C18H12CuS12 (P-1): theory against experiment

Volume. Calculations give 11.34 Å³/atom with LDA, 12.22 Å³/atom with HSE06+D3(BJ), 12.38 Å³/atom with r²SCAN+rVV10, 12.45 Å³/atom with r²SCAN+D3(BJ) and 12.61 Å³/atom with rVV10. In the lab it is 12.90 Å³/atom (293 K, diffraction).